CuLaSb₂ [P4/nmm] by r²SCAN+rVV10 -> calculated band gap 0.00 eV; vs measured: band gap 0 eV (a metal, no gap)
NaNbO3 [Pmc21] by r2SCAN meta-GGA -> calculated band gap 2.89 eV; vs measured: optical gap 3.52 eV (orthorhombic, powder, diffuse reflectance Tauc plot)
Sr₅Si₂N₆ [P2₁2₁2₁] by G0W0 with spin-orbit coupling -> calculated band gap 3.11 eV
Zn₅Ni₆Ti [P2/m] by r2SCAN meta-GGA -> calculated band gap 0.00 eV